DFT results

With rev-vdW-DF2, we obtain for TaTeSe (space group P63mc) a mass density of 8.70 g cm⁻³, an energy above the lowest-energy combination of other phases of 34 meV atom⁻¹ and a DOS at the Fermi level of 0.99 per eV per atom.
With HSEsol, we obtain for LiTlMgTe2 (space group I-4m2) a V/N of 28.8 Å³/atom.
Calculations on Li5PCl2 (space group R-3m) with HSE06 hybrid DFT yield a calculated bandgap of 1.49 eV.
With r2SCAN meta-GGA, we obtain for Fe3Pb (space group Pm-3m) a net spin moment of 2.04 μB/atom.
Calculations on Li2Ba2Ir2O9 (space group P-3m1) with r2SCAN meta-GGA yield a V/N of 13.3 Å³/atom.
Calculations on RbLaHf2O6 (space group P4/nbm) with r2SCAN meta-GGA yield a mass density of 8.07 g cm⁻³ and a cohesive energy (E_coh) of 6.97 eV atom⁻¹.
With r2SCAN meta-GGA, we obtain for Sc2HfFe6 (space group Imma) a highest magnetic moment on any atom of 2.51 μB, a volume magnetization μ0M of 0.92 T, a Fermi-level spin polarization magnitude of 37 % and an energy of the lowest non-ferromagnetic order relative to the ferromagnetic state of 147 meV per magnetic atom.
With r²SCANh, we obtain for Mg3ZnS4 (space group I-42m) a calculated minimum direct band gap of 4.33 eV, a mass density of 2.53 g cm⁻³ and an energy above the lowest-energy combination of other phases of 33 meV atom⁻¹.
With r2SCAN meta-GGA, we obtain for CaFeAs2 (space group P21/m) a mass density of 5.06 g cm⁻³, an energy above the lowest-energy combination of other phases of -30 meV atom⁻¹ and a cohesive energy (E_coh) of 3.86 eV atom⁻¹.
With r²SCAN+U, we obtain for MnVF5 (space group C2/c) a formation energy of -3.06 eV atom⁻¹.
With r²SCAN+U, we obtain for VP2O7 (space group P21) a V/N of 11.2 Å³/atom. As measured, it has a volume of 12.38 Å³/atom (diffraction).
Calculations on Rb2Cd2O3 (space group P21/c) with r²SCAN+rVV10 yield a net spin moment of 0.00 μB/atom.
With HSE06+D3, we obtain for KBiS2 (space group I41/amd) a net spin moment of 0.00 μB/atom.
With PBEsol against the same mixture, we obtain for Sr2ZrTiO6 (space group I4/m) (compare: mixture) a PBEsol decomposition energy ΔE_decomp (compound minus competing-phase mixture) of 13 meV atom⁻¹.
With r²SCAN+U, we obtain for BeTiF4 (space group I41/a) a V/N of 9.9 Å³/atom.
Calculations on Mg2HgF6 (space group R3) with HSE06 hybrid DFT yield a calculated minimum direct band gap of 5.21 eV, a mass density of 4.75 g cm⁻³ and an energy above the lowest-energy combination of other phases of 56 meV atom⁻¹.